ZrTaC$_{2}$ (R$\bar{3}$m, rhombohedral), Mn replacing Zr (Mn$_{Zr}$), 1 in 7; DFT-PBE; a: 3.214 Å; unit cell dimension c: 15.86 Å; mean dopant–neighbour distance over the 6 closest atoms: 2.255 Å; ΔV$_{atom}$/V$_{atom}$: -1.641 %
RuIrO$_{4}$ (Cmmm, orthorhombic); DFT-r2SCAN; a: 6.349 Å; b-axis lattice constant: 6.360 Å; unit cell dimension c: 3.148 Å; crystallographic density D$_{x}$: 9.335 g/cc; mean distance to the closest neighbouring atom: 1.953 Å; closest atom–atom distance: 1.939 Å
delta-AuSn (P63/mmc), Pb substituting for Sn, 1 in 16; DFT-r2SCAN; a: 4.371 Å; unit cell dimension c: 5.601 Å; mean dopant–neighbour distance over the 6 closest atoms: 2.976 Å; ΔV$_{atom}$/V$_{atom}$: 0.564 %
Ti$_{2}$TaNbRu$_{4}$ (P4/mmm, tetragonal), Hf replacing Ti (Hf$_{Ti}$) (site 1 of 2), 12.5% Hf; DFT-r2SCAN; a: 4.418 Å; unit cell dimension c: 6.261 Å; mean dopant–neighbour distance over the 8 closest atoms: 2.739 Å; ΔV$_{atom}$/V$_{atom}$: 0.933 %
Mg2TiSiO6 (R3), In substituting for Ti, 1 in 4; DFT-PBEsol; a: 4.967 Å; unit cell dimension c: 13.55 Å; mean dopant–neighbour distance over the 6 closest atoms: 2.130 Å; ΔV$_{atom}$/V$_{atom}$: 1.713 %
MoAlGe (P3$_{2}$12, trigonal); DFT-r2SCAN; a: 4.819 Å; unit cell dimension c: 6.675 Å; crystallographic density D$_{x}$: 7.256 g/cc; mean distance to the closest neighbouring atom: 2.618 Å; average bond length from Ge to its 10 closest atoms: 2.718 Å
ordered Al$_{0.25}$Ga$_{0.75}$N (Cm, monoclinic); DFT-PBE; a: 11.77 Å; b-axis lattice constant: 3.196 Å; unit cell dimension c: 5.533 Å; crystallographic density D$_{x}$: 5.280 g/cc; mean distance to the closest neighbouring atom: 1.937 Å; β angle of the conventional unit cell: 118.0 °
ordered K$_{0.5}$Rb$_{0.5}$Au (Fm$\bar{3}$m, cubic), Ba replacing Rb (Ba$_{Rb}$), 25% Ba; DFT-r2SCAN; a: 8.012 Å; mean dopant–neighbour distance over the 8 closest atoms: 3.315 Å; ΔV$_{atom}$/V$_{atom}$: -0.905 %
ordered Ga$_{0.5}$Al$_{0.5}$N (P3m1, trigonal); DFT-PBEsol; a: 3.148 Å; unit cell dimension c: 5.100 Å; crystallographic density D$_{x}$: 4.731 g/cc; mean distance to the closest neighbouring atom: 1.910 Å; closest atom–atom distance: 1.899 Å
monoclinic ZrO$_{2}$ (P2$_{1}$/c, monoclinic); DFT-PBE; a: 5.190 Å; b-axis lattice constant: 5.242 Å; unit cell dimension c: 5.378 Å; crystallographic density D$_{x}$: 5.675 g/cc; mean distance to the closest neighbouring atom: 2.094 Å; β angle of the conventional unit cell: 99.68 °; vs measured: a = 5.147, b = 5.205, c = 5.319 Å (powder XRD, on the paper's own axes), density 5.89 g/cm³ (baddeleyite)
rhombohedral BiAlO$_{3}$ (R3c, rhombohedral), Hg replacing Al (Hg$_{Al}$), 1 in 8; DFT-PBEsol; a: 5.463 Å; unit cell dimension c: 13.36 Å; mean dopant–neighbour distance over the 6 closest atoms: 2.319 Å; ΔV$_{atom}$/V$_{atom}$: 4.676 %
Hf$_{2}$Ta$_{3}$NbN$_{6}$ (P$\bar{6}$m2, hexagonal); DFT-PBEsol; a: 2.992 Å; unit cell dimension c: 16.60 Å